According to revPBE, tetragonal PbTiO3 has a heat of formation of -2.16 eV per atom. Measurements on it find a formation enthalpy of -1191 kJ/mol, or -2.468 eV/atom (single crystal, 298 K, Knudsen effusion mass spectrometry with DSC heat capacities).
According to DFT (PBE), trigonal cesium niobium fluoride (Cs2NbF6) (space group P-3m1) (remark: doubtful: it includes the strain energy of another functional's geometry) has a heat of formation of -2.98 eV per atom.
According to DFT (PBE), MgCdGa4O8 (space group F-43m) (+1% biaxial strain in the (001) plane) has a low-frequency dielectric constant of 11.7.
According to HSE06 hybrid DFT, monoclinic ordered Si0.5Ge0.5 (space group Cm) (-0.8% biaxial strain in the (010) plane) has a computed direct band gap of 1.582 eV.
At the DFT (PBE) level, trigonal magnesium cadmium zinc sulfide (MgCdZn2S4) (space group P3m1) (-0.75% uniaxial strain along [11-20]) shows a computed direct band gap of 1.576 eV.
At the HSE06@PBE level, α-GeS shows a computed electronic band gap of 1.94 eV. When it is measured, the band gap is 1.8 eV (orthorhombic).
According to r2SCAN meta-GGA, trigonal TaVCN (space group P31m) (+0.75% uniaxial strain along [11-20]) has a V/N of 10.1 Å³/atom.
According to MACE-MPA-0 (machine-learned potential), orthorhombic lithium tantalum oxide (LiTaO3) (space group Pnma) has a V/N of 10.9 Å³/atom. Experimentally, LiTaO3 (R3c) has a volume of 10.56 Å³/atom (diffraction).
According to DFT (PBE), cubic K2VSbO6 (space group Fm-3m) (at 9 GPa) (remark: without LO-TO splitting) has a maximum zone-center phonon frequency (no LO-TO splitting) of 851 1/cm.
According to DFT (PBEsol), rhombohedral Cs6OBr4 (space group R-3c) (remark: doubtful) has a harmonic average of the effective mass of holes over crystal directions of 6.878 m0.
According to SevenNet-0 (machine-learned potential), cubic copper cadmium oxide (Cu2CdO4) (space group Fd-3m) has a B_0 of 151 GPa.
According to GFN1-xTB (tight binding), monoclinic W3MoS2Se6 (space group Pm) (+1.5% uniaxial strain along [010]) has a computed direct band gap of 1.544 eV.
At the PBE0@PBE level, rhombohedral lithium hafnium oxide (Li8HfO6) (space group R-3) (at 2.5 GPa) shows a computed direct band gap of 8.379 eV.
At the DFT (PBEsol) level, hexagonal niobium vanadium nitride (NbVN2) (space group P-6m2) shows a V/N of 9.4 Å³/atom.
At the DFT (PBE) level, orthorhombic tungsten titanium oxide (WTiO4) (space group Cmmm) (-3% uniaxial strain along [100], other dimensions held) shows a density of electronic states g(E) within roughly 0.2 eV on either side of the Fermi level of 0.592 states/eV per atom, a strain energy of 19.10 meV atom⁻¹ and an axial stress under uniaxial loading (tensile positive) of -18.43 GPa.
According to DFT-LDA, orthorhombic MgCoGeO4 (space group Imma) (+1% biaxial strain in the (010) plane, other dimensions held) has a computed direct band gap of 0.268 eV.
At the PET-OMat-S (machine-learned potential) level, tetragonal YLi2B2C (space group I4/mmm) shows a softest optical mode frequency at q = 0 (negative if unstable) of 110.2 1/cm.
According to rVV10, hexagonal ordered W0.25Mo0.75S2 (space group P-6m2) has a harmonic average of the effective mass of holes over crystal directions of 0.789 m0, a Hill-averaged shear modulus G_H of 36.52 GPa, a Young's modulus (Voigt–Reuss–Hill average) of 90.59 GPa, a C11 of 211.2 GPa and a C12 of 54.57 GPa.
According to DFT (PBEsol), orthorhombic ordered Ge0.25Si0.75 (space group Pmc21) (+4.5% shear strain between [001] and [100]) has a softest optical mode frequency at q = 0 (negative if unstable) of 70.12 1/cm.
At the AM05 level, monoclinic ordered Ge0.625Si0.375 (space group Cm) (-1% uniaxial strain along [010]) shows a strain energy of 1.030 meV atom⁻¹ and an axial stress under uniaxial loading (tensile positive) of -1.480 GPa.
According to WC, cubic sodium scandium fluoride (Na3ScF6) (space group Fm-3m) has an effective mass of electrons of 0.60 m0.
At the Stillinger-Weber (force field) level, a 2D form of ordered MoSe0.5Te1.5 (-0.5% uniaxial strain along a shortest lattice vector) shows a strain energy of 0.232 meV atom⁻¹ and a uniaxial stress as force per unit width (positive for tension) of -0.420 N/m.
At the r2SCAN+rVV10 level, GeBi2I2 (space group R-3m) (+2.4% biaxial strain in the (0001) plane) shows a strain energy of 8.351 meV atom⁻¹ and an average in-plane stress (σ_xx + σ_yy)/2 (tensile > 0) of 1.621 GPa.
At the DFT (PBEsol) level, orthorhombic ordered W0.5Mo0.5 (space group Cmmm) (-3% biaxial strain in the (001) plane) shows a density of electronic states g(E) within roughly 0.2 eV on either side of the Fermi level of 0.539 states/eV per atom, an average Fermi velocity of 7.993 10⁵ m/s, a strain energy of 50.19 meV atom⁻¹ and an average in-plane stress (σ_xx + σ_yy)/2 (tensile > 0) of -18.55 GPa.